Calculated properties

ZrTiSe$_4$, two-dimensional (2D) nanosheet, biaxially strained in plane by -0.8% | GFN1-xTB (tight binding) (remark: without LO-TO splitting) | top optical phonon: 246 cm-1
AgCrSe$_2$ (space group R3m), (0001) in-plane biaxial strain of +1%, no out-of-plane cell relaxation | CHGNet 0.3.0 (machine-learned potential) (remark: without LO-TO splitting) | top optical phonon: 211 cm-1; vs observed: unstrained AgCrSe2 (R3m): highest zone-centre phonon = 263.7 cm⁻¹ (single crystal, in the basal plane, 14 K, infrared reflectivity)
Zr$_4$AlN$_3$ (space group P6$_3$/mmc) | PET-OMat-S (machine-learned potential) (remark: without LO-TO splitting) | top optical phonon: 512 cm-1
HfSe$_2$, two-dimensional (2D) nanosheet | PET-OMat-S (machine-learned potential) (remark: without LO-TO splitting) | top optical phonon: 217 cm-1